DFT results

| Crystal | Space group | Case | Functional | Remark | Result | measured |
|---|---|---|---|---|---|---|
| NiPtV | No. 47 | -1.5% biaxial strain in the (001) plane | PBEsol | - | average volume per atom 12 Å^3/atom | - |
| TaNbAl6 | C2 | - | r2SCAN+rVV10 | doubtful: it includes the strain energy of another functional's geometry | E$_{rel}$ (reference: C2/m ordering, 50% unlike pairs) -0.110 meV per atom | - |
| InAl5PAs5 | Cm | - | HSE06@PBE | - | computed minimum direct band gap 2.191 eV | - |
| InGaAsSb | P3m1 | - | PBEsol+D3(BJ) | - | DOS within ~0.2 eV of E$_{F}$ 0.118 states/eV per atom | - |
| TiIn$_{2}$SrO$_{6}$ | No. 155 | - | PBEsol | - | computed energy band gap 1.9 eV | - |
| Al$_{2}$GaIn$_{2}$Sb$_{5}$ | No. 160 | +1% uniaxial strain along [1-100], other dimensions held | PBE | - | average nearest-neighbor distance ⟨d$_{NN}$⟩ 2.735 Å; shortest Ga–X distance (X in the first shell) 2.696 Å; d$_{max}$ from Ga to its first coordination shell 2.758 Å | - |
| ordered Hf$_{0.25}$Ti$_{0.75}$O$_{2}$ | No. 12 | +2% biaxial strain in the (100) plane, other dimensions held | PBE | doubtful | electron band mass 0.97 m_0 | - |
| Bi$_{2}$Ag$_{3}$SbS$_{6}$ | No. 164 | at 6 GPa | PBE | - | length of lattice vector a 3.947 Å; lattice parameter c 18.23 Å; density ρ 7.129 g/cm^3; average nearest-neighbor distance ⟨d$_{NN}$⟩ 2.716 Å; shortest Bi–X distance (X in the first shell) 2.804 Å; d$_{max}$ from Bi to its first coordination shell 2.806 Å | - |
| hcp magnesium metal | - | -1.2% biaxial strain in the (11-20) plane | PBEsol | without LO-TO splitting | highest phonon wavenumber at q = 0 (without LO–TO splitting) 262 cm^-1 | unstrained Mg (hcp, P63/mmc): highest zone-centre phonon 7.23 THz (290 K, Γ3+ mode, from force-constant fit to measured phonon data) |
| Ruddlesden–Popper Sr3Ti2O7 | I4/mmm | - | rigid-ion Morse (force field) | - | average volume per atom 13 Å^3/atom | volume 12.92 Å³/atom (diffraction) |
| hafnium mononitride (HfN) | No. 194 | at 5 GPa, started as NiAs type | PBEsol | - | DOS within ~0.2 eV of E$_{F}$ 0.368 states/eV per atom; H − H(P63/mmc) 359.6 meV per atom | - |
| cubic magnesium silicide | - | - | SevenNet-l3i5 (machine-learned potential) | - | K$_{0}$ 57 GPa | bulk modulus 55 GPa (Voigt average from measured stiffnesses) |
| V$_{2}$Na$_{2}$O$_{3}$F$_{2}$ | No. 12 | - | PBE+U | - | total magnetic moment per atom 0.0 μB per atom | - |
| CaLi$_{4}$Se$_{2}$I$_{2}$ | No. 123 | - | MACE-MPA-0 (machine-learned potential) | - | frequency of the lowest Γ-point optical mode (negative values denote imaginary frequencies) 36.83 cm^-1 | - |
| Fe$_{2}$CoMn | No. 12 | - | LDA | - | total magnetic moment per atom 0.0 μB per atom | - |
| AlAgSSe | No. 9 | -1.5% biaxial strain in the (010) plane | PBE | - | d$_{max}$ from Ag to its first coordination shell 2.719 Å; out-of-plane strain normal to (010) 1.442 % | - |
| In$_{2}$SrSbP | No. 186 | on the lattice of CaIn2SbP | MACE-MPA-0 (machine-learned potential) | - | K$_{0}$ 51 GPa | - |
| HfSi$_{5}$N$_{8}$ | No. 82 | - | PET-MAD-S 1.6 (machine-learned potential) | - | Voigt–Reuss–Hill shear modulus 94.02 GPa; VRH-averaged elastic modulus E 249.4 GPa; C11 311.8 GPa; C12 244.1 GPa; C13 189.8 GPa; C33 296.0 GPa | - |
| titanium mononitride (TiN) | - | - | LDA | - | C44 176.5 GPa; Hill-averaged Poisson ratio 0.230; polycrystalline longitudinal sound velocity 10.36 km s⁻¹; isotropic aggregate V$_{S}$ 6.137 km s⁻¹; Debye temperature Θ$_{D}$ from the average sound velocity 968.9 K | C44 163 GPa (cubic), Poisson's ratio 0.22, longitudinal speed of sound 9.4 km/s (Brillouin scattering), transverse speed of sound 5.72 km/s (Brillouin scattering), Debye temperature 636 K (B1, calorimetric, computed per mole of metal atoms only, low-temperature specific heat) |
| SnGeSi$_{2}$O$_{8}$ | No. 35 | -0.8% biaxial strain in the (100) plane | SevenNet-l3i5 (machine-learned potential) | - | E(ε) − E(0) 2.343 meV per atom; average in-plane normal stress (+ tensile, − compressive) -5.011 GPa | - |
| SrCaTi2O6 | Imm2 | on the lattice of SrCaZr2O6 | r2SCAN | - | average nearest-neighbor distance ⟨d$_{NN}$⟩ 2.009 Å; average nearest-neighbor distance at the 6-coordinate Ti site 2.056 Å | - |
| LaTaO4 | P2/c | -0.5% uniaxial strain along [001] | WC | - | directional harmonic mean hole mass ⟨1/m$_{h}$*⟩⁻¹ 1.826 m_0; E(ε) − E(0) 0.202 meV per atom; uniaxial tensile stress (negative in compression) -0.929 GPa | - |
| SnTeO4 | Cmmm | - | LDA | - | electron band mass 0.44 m_0 | - |
| Al$_{7}$InP$_{5}$As$_{3}$ | No. 8 | on the lattice of InGa7P5As3 | PBE | - | electron band mass 0.35 m_0 | - |